Within PET-MAD-S 1.6 (machine-learned potential), Pb2BiPS6 (C2/m) is found to have a formation energy from the elements of -0.2 eV atom⁻¹.
Within DFT-r2SCAN, NaBr (Fm-3m) (on the lattice of AgBr) is found to have a mean nearest-neighbor separation of 2.893 Å and an average Na-site bond length (6 nearest neighbors) of 2.893 Å.
titanium niobium oxide (TiNbO<sub>4</sub>) (I4<sub>1</sub>md, tetragonal) was studied in PET-OMat-S (machine-learned potential), where its c<sub>44</sub> equals 88.92 GPa, its Poisson's ratio from the Hill-averaged bulk and shear moduli equals 0.321, its polycrystalline longitudinal sound velocity equals 7.887 km s⁻¹, its transverse elastic wave velocity in the polycrystal equals 4.049 km s⁻¹ and its elastic-constant Debye temperature T<sub>D</sub> equals 597.2 K.
Within DFT-PBEsol, lithium niobium sulfide (LiNbS<sub>3</sub>) (R3c, rhombohedral) (external pressure of 16 GPa) is found to have an enthalpy difference with respect to the R-3c structure of -112.3 meV atom⁻¹.
molybdenum vanadium sulfide (MoVS<sub>4</sub>) (P-6m2, hexagonal) was studied in DFT-PBEsol, where its net magnetic moment μ equals 0.1 μB/atom.
Within PBE+D3(BJ), ordered Mg<sub>0.5</sub>Zn<sub>0.5</sub>O (P-4m2, tetragonal) is found to have an effective mass of electrons of 0.27 m₀.
NaIn (R-3m) was studied in DFT-PBE, where its mean density of states in a window of roughly ±0.2 eV centred on E<sub>F</sub> equals 0.462 states/eV per atom and its mean Fermi velocity ⟨v<sub>F</sub>⟩ equals 8.908 10⁵ m/s.
Pb2SSe (R-3m) (+2.4% biaxial strain in the (10-10) plane) was studied in PET-OMAD-S (machine-learned potential), where its E<sub>strain</sub> equals 6.080 meV atom⁻¹ and its mean in-plane normal stress in the tension-positive convention equals 1.471 GPa.
Within PET-OMat-S (machine-learned potential), ordered Hf<sub>0.5</sub>Zr<sub>0.5</sub>Mo<sub>2</sub>N<sub>3</sub> (P3m1, trigonal) is found to have a formation energy from the elements of -0.7 eV atom⁻¹.
Within DFT (LDA), ordered Mg<sub>0.5</sub>Zn<sub>1.5</sub>PbSe<sub>3</sub> (P31m, trigonal) is found to have an average volume per atom of 26 Å³ per atom.
Within DFT-PBE, a sheet of Re3Se5S is found to have a net magnetic moment μ of 0.1 μB/atom.
beryllium zinc oxide (BeZnO<sub>2</sub>) (P3m1, trigonal) (uniaxial [1-100] strain of -1.5%, laterally clamped) was studied in PBE0@PBE, where its calculated electronic band gap equals 4.7 eV.
CsCl-type NiMn was studied in DFT-r2SCAN, where its average volume per atom equals 12 Å³ per atom. As measured, it has a volume of 13.23 Å³/atom (diffraction).
Within PET-OMat-S (machine-learned potential), SnGeBiSb<sub>3</sub>Te<sub>8</sub> (Pm, monoclinic) is found to have a formation energy from the elements of 0.0 eV atom⁻¹.
calcium lead tin oxide (CaPbSn<sub>2</sub>O<sub>6</sub>) (Amm2, orthorhombic) (external pressure of 8 GPa) was studied in HSE06@PBE, where its calculated electronic band gap equals 2.9 eV.
TmNi2B2C (I4/mmm, no. 139) (strained +1.5% in shear between [001] and [100]) was studied in PET-OMat-S (machine-learned potential), where its E<sub>strain</sub> equals 0.372 meV atom⁻¹ and its shear stress τ equals 0.784 GPa.
Within DFT-PBE, ordered BaHf<sub>0.5</sub>Ti<sub>0.5</sub>O<sub>3</sub> (P4/mmm, tetragonal) (external pressure of 8 GPa) is found to have an average volume per atom of 13 Å³ per atom.
ordered Ga<sub>0.75</sub>Al<sub>0.25</sub>As (Fmm2, orthorhombic) was studied in PET-OMat-S+D3(BJ) (machine-learned potential), where its total-energy difference E − E(ordered Pmm2) equals 0.254 meV atom⁻¹.
ordered W<sub>0.5</sub>Mo<sub>0.5</sub>N (P3m1, trigonal) (-3% biaxial strain parallel to (0001)) was studied in PET-MAD-S 1.6 (machine-learned potential), where its average volume per atom equals 11 Å³ per atom.
A two-dimensional crystal of GeTaVS<sub>6</sub> was studied in DFT-PBEsol, where its calculated electronic band gap equals 0.2 eV.
strontium magnesium vanadium oxide (Sr<sub>4</sub>MgV<sub>3</sub>O<sub>12</sub>) (P1, triclinic) was studied in DFT-r2SCAN, where its max. atomic spin moment m<sub>s</sub> equals 0.880 μ_B.
Within revPBE, CrGeO4 (Cmmm) (remark: doubtful: it includes the strain energy of another functional's geometry) is found to have a formation energy from the elements of -1.6 eV atom⁻¹.
intermetallic Au<sub>6</sub>In<sub>4</sub>SnBi (C2/m, monoclinic) (-3.6% biaxial strain parallel to (010)) was studied in DFT-PBE (remark: doubtful), where its E<sub>strain</sub> equals 12.88 meV atom⁻¹.
Within DFT-PBEsol, calcium lead zirconium oxide (CaPb<sub>2</sub>Zr<sub>3</sub>O<sub>9</sub>) (P4mm, tetragonal) (constrained to the CaPb<sub>2</sub>Ti<sub>3</sub>O<sub>9</sub> lattice) is found to have a reciprocal of the direction-averaged inverse hole effective mass of 0.627 m₀.